According to DFT-PBE, a sheet of VReS4 has a mean nearest-neighbor separation of 2.355 Å, a geometric thickness (center to center of the outermost atoms) of 3.058 Å, a length of lattice vector a of 3.127 Å, a cell length b of 5.432 Å and a mean distance d_avg of the 6 nearest atoms from the V site of 2.353 Å. According to rev-vdW-DF2, ordered Cd0.5Zn0.5Te (P3m1, No. 156) has a hole eff. mass (directional harmonic avg.) of 0.142 m₀. According to DFT-PBEsol, L12 Ni3Pd (Pm-3m, No. 221) has an electronic density of states near the Fermi level (within about 0.2 eV) of 1.611 states/eV per atom, a spin polarisation of the electronic states near the Fermi level of -79.42 %, a Voigt–Reuss–Hill shear modulus of 98.68 GPa, a Hill-averaged Young's modulus of 257.4 GPa, an elastic constant C11 of 303.1 GPa and an elastic constant C12 of 177.1 GPa. At the HSE06@PBE level, dipotassium hexaiodorhenate (K2ReI6) (Fm-3m, No. 225) (remark: not the ground state) shows a net spin moment of 0.33 μB/atom. According to HSE06@PBE, ordered MoSe0.5S1.5 (P3m1, No. 156) (+1.6% biaxial strain in the (0001) plane) has a theoretical electronic band gap of 0.99 eV. As measured, MoSe0.5S1.5 (alloy, P63/mmc) has an optical gap of 1.79 eV (1 layer, photoluminescence). At the DFT-PBEsol level, dipotassium peroxide (KO) (P-62m, No. 189) shows an average volume per atom of 17.8 Å^3/atom. In experiments on KO (Cmce), the volume is 19.10 Å³/atom (diffraction). According to DFT-PBE, Pd2NiBi (Pmma, No. 51) has a length of lattice vector a of 9.289 Å, a cell length b of 5.845 Å and a c-axis length of 4.924 Å. At the PBE+D3(BJ) level, Sr2CuO2I2 (I4/mmm, No. 139) (-2.4% uniaxial strain along [110]) shows an energy relative to the unstrained structure of 4.669 meV/atom and a uniaxial tensile stress (negative in compression) of -2.697 GPa. According to DFT-PBEsol, ScCu2GaO4 (P-3m1, No. 164) has an elastic constant C33 of 440.8 GPa, an elastic constant C44 of 22.91 GPa, a polycrystalline Poisson's ratio ν (Hill average) of 0.353, a longitudinal wave velocity of the polycrystalline aggregate of 6.402 km/s, a transverse sound velocity vt of the polycrystalline aggregate of 3.053 km/s and a θD from the mean sound velocity of 449.2 K. At the DFT-r2SCAN level, HfAl (P-6m2) shows an electronic density of states near the Fermi level (within about 0.2 eV) of 0.999 states/eV per atom and a Fermi velocity averaged over the Fermi surface of 4.097 10⁵ m/s. At the DFT-PBEsol level, Sc2YGa3N6 (Pm, No. 6) shows an average volume per atom of 10.9 Å^3/atom. According to DFT-r2SCAN, SrAl2SnO6 (I-42m, No. 121) has a theoretical electronic band gap of 1.49 eV.